Simulation summary

formula & symmetry & system & theory & result & lab value \\
\hline
InGaP2 & P3m1 & -2.25% uniaxial strain along [1-100] & HSE06 & calculated min. direct gap 1.449 eV & unstrained Ga0.5In0.5P (alloy, F-43m): band gap 1.9 eV (298 K, direct, random alloy (disordered Ga/In)) \\
CO2 & R-3c & at 3 GPa & HSE06+D3(BJ) & calculated min. direct gap 8.842 eV & - \\
trigonal ZrPtS₃Te & P3m1 & (0001) plane strained biaxially by +1%, remaining dimensions unchanged & r2SCAN+rVV10+SOC & calculated min. direct gap 0.676 eV & - \\
rhombohedral H₄SnNBr₃ & R3 & - & sX-LDA & calculated min. direct gap 1.695 eV; mh* (harmonic average over directions) 0.201 m₀ & - \\
MgZnO2 & P-4m2 & -1% uniaxial strain along [001] & B3LYP & calculated min. direct gap 4.112 eV & MgZnO2 (alloy, P63mc): band gap 4.5 eV (film) \\
tetragonal CuInGeS₄ & I-4 & - & HSE12s & calculated min. direct gap 2.604 eV & - \\
NaLa2TaO6 & P21/c & +2.25% shear strain between [010] and [100] & BEEF-vdW & calculated min. direct gap 3.974 eV & - \\
monoclinic HfS₃ & P2₁/m & uniaxial [100] strain of +1% & LDA & calculated min. direct gap 0.950 eV & HfS3 (monoclinic ZrSe3-type, P21/m): smallest direct gap 2.3 eV (nanostructure, UV-vis-NIR absorption) \\